C46H54Si2 (P-1): theory against experiment

### Volume
| source | value | notes |
|---|---|---|
| rVV10 | 9.158 Å³/atom | calculated |
| PET-MAD-S 1.6+D3(BJ) (machine-learned potential) | 9.31 Å³/atom | calculated |
| experiment | 9.48 Å³/atom | 123 K, diffraction |